Calculated properties

* monoclinic CrPtO₂ (C2/m), +2% (010) biaxial strain: PBE (remark: doubtful: the average over energy may be far from the value at the Fermi level itself, and can even change the other way) density of states N(E) averaged over approximately EF ± 0.4 eV 0.206 states/eV per atom
* Hf7ZrN8 (P-6m2), +2% biaxial strain in the (10-10) plane: PBEsol density of states N(E) averaged over approximately EF ± 0.4 eV 0.261 states/eV per atom, ΔE vs. the undeformed cell 16.70 meV atom⁻¹, average in-plane normal stress (+ tensile, − compressive) 11.44 GPa
* orthorhombic Ag₁₂Sn₃Sb (Pmm2), -4.5% uniaxial deformation along [100]: r²SCAN density of states N(E) averaged over approximately EF ± 0.4 eV 0.246 states/eV per atom, ΔE vs. the undeformed cell 10.59 meV atom⁻¹, longitudinal stress in uniaxial tension (+) or compression (−) -4.166 GPa
* Fe5B2P (I4/mcm): PBEsol density of states N(E) averaged over approximately EF ± 0.4 eV 0.938 states/eV per atom, spin polarization around the Fermi energy -40.26 %, largest on-site spin moment 1.755 μB [experiment: ordered moment 1.73 μB (tetragonal, for Fe, magnetization)]
* monoclinic TaSiC₂ (Pm), uniaxial [001] strain of -2.25%, laterally clamped: PBE density of states N(E) averaged over approximately EF ± 0.4 eV 0.342 states/eV per atom, ΔE vs. the undeformed cell 6.421 meV atom⁻¹, longitudinal stress in uniaxial tension (+) or compression (−) -7.426 GPa
* tetragonal TiVO₄ (P4̄2₁m), uniaxial [001] strain of -3%, laterally clamped: r²SCAN density of states N(E) averaged over approximately EF ± 0.4 eV 0.332 states/eV per atom, spin polarization around the Fermi energy 98.70 %, largest on-site spin moment 0.770 μB
* orthorhombic Co₂Ni₃Si₁₀ (Immm), shear strain of +0.75% between the [100] and [001] directions: PBE density of states N(E) averaged over approximately EF ± 0.4 eV 0.185 states/eV per atom, ΔE vs. the undeformed cell 0.106 meV atom⁻¹, shear stress τ 0.347 GPa
* orthorhombic TiNiSi, pressurized to 9 GPa: PBE density of states N(E) averaged over approximately EF ± 0.4 eV 0.515 states/eV per atom